With HSE06@PBE, we obtain for MgZn<sub>2</sub>O<sub>3</sub> (Cmc2<sub>1</sub>) a calculated band gap of 3.08 eV. In the lab, MgZn2O3 (alloy, P63mc) shows a band gap of 3.99 eV (film, optical transmission).
With HSE06@PBE, we obtain for scrutinyite-type SnO<sub>2</sub> a calculated band gap of 2.61 eV. Experimentally, SnO2 (Pbcn) has a band gap of 3.74 eV (film, optical transmission).
With RPBE, we obtain for cubic ZnS (uniaxially strained by -2.4% along [110]) a calculated band gap of 2.11 eV. In experiments on unstrained ZnS (zincblende, F-43m), the band gap is 3.66 eV (300 K, direct).
Calculations on AgCuAl<sub>2</sub> (P2/m) ((001) plane strained biaxially by +2.4%, remaining dimensions unchanged) with DFT-r2SCAN yield a calculated band gap of 0.00 eV.
With DFT-HSE06, we obtain for In2PAs (P-4m2) (-2% uniaxial strain along [001]) a calculated band gap of 0.66 eV.
With PBE0@PBE, we obtain for GaS (R3m) (uniaxially strained by +1.2% along [0001]) a calculated band gap of 2.99 eV. As measured, GaS (3-layer polytype, R3m) has a band gap of 2.53 eV (nanostructure, optical).
Calculations on KScSn<sub>2</sub>O<sub>6</sub> (Pmm2) ((010) plane strained biaxially by +1.5%, remaining dimensions unchanged) with DFT-PBE yield a calculated band gap of 1.28 eV.
With DFT-r2SCAN, we obtain for TiS2 (P63/mmc) a calculated band gap of 0.00 eV. Experiment gives TiS2 (C6 (CdI2 type), P-3m1) an optical gap of 0.7 eV (298 K, near-stoichiometric, slightly Ti-rich).
Calculations on Ba<sub>3</sub>BPO<sub>3</sub> (P6<sub>3</sub>/mmc) with DFT-PBEsol yield a calculated band gap of 1.28 eV.
Calculations on In<sub>2</sub>Te<sub>3</sub> (P6<sub>1</sub>) with HSE06@PBE yield a calculated band gap of 1.38 eV. Measurements on In2Te3 (α, F-43m) find a band gap of 1.2 eV (0 K).
With GW (G0W0 from PBE), we obtain for Pb2TiSnO6 (Amm2) a calculated band gap of 3.19 eV.
With DFT-r2SCAN, we obtain for tetragonal BaTiO3 (P4mm) (+2.4% biaxial strain in the (110) plane) a calculated band gap of 2.16 eV. In the lab, unstrained BaTiO3 (P4mm) shows a band gap of 3.2 eV.
With DFT-PBEsol, we obtain for Hg<sub>2</sub>BrI (I4mm) ((110) plane strained biaxially by +3%, remaining dimensions unchanged) a calculated band gap of 1.58 eV.
With DFT (LDA), we obtain for ZnCr<sub>2</sub>O<sub>4</sub> (I4<sub>1</sub>/amd) ((001) plane strained biaxially by +2.25%, remaining dimensions unchanged) a calculated band gap of 1.00 eV.
Calculations on Ga4P2AsSb (R3m) with r2SCAN0 yield a calculated band gap of 1.01 eV.
With RPBE, we obtain for InSc<sub>2</sub>N<sub>3</sub> (P-3m1) a calculated band gap of 1.09 eV.
With GW (G0W0 from PBE), we obtain for Ga<sub>3</sub>PAs<sub>2</sub> (I-4m2) a calculated band gap of 1.75 eV.
With PBE0@PBE, we obtain for CdBe<sub>3</sub>SSe<sub>3</sub> (R3m) a calculated band gap of 4.10 eV.
With DFT (LDA), we obtain for In<sub>2</sub>AlP<sub>2</sub>As (P3m1) (+3% isotropic strain within the (0001) plane) a calculated band gap of 0.38 eV.
With GW (G0W0 from PBE), we obtain for perovskite-type RbNbO<sub>3</sub> (Amm2) (uniaxially strained by -1.2% along [001]) a calculated band gap of 3.39 eV.
With PBE0@PBE, we obtain for InAlN2 (Pna21) a calculated band gap of 3.22 eV. In experiments on Al0.5In0.5N (alloy, wurtzite, P63mc), the optical gap is 2.56 eV (film, sputtered on sapphire, degenerate n-type 10^20-10^21 cm-3, Burstein-Moss shifted).
With SCAN, we obtain for Li<sub>2</sub>Cd<sub>2</sub>NP (R3m) a calculated band gap of 0.00 eV.
Calculations on ZrTi<sub>5</sub> (P-6m2) (uniaxially strained by +3% along [11-20]) with DFT (LDA) yield a calculated band gap of 0.00 eV.
With DFT-r2SCAN, we obtain for NbP (I4<sub>1</sub>md) (uniaxially strained by -1.6% along [110]) a calculated band gap of 0.00 eV. When unstrained NbP (non-centrosymmetric tetragonal, I41md) is measured, the band gap is 0 eV (metallic, no gap).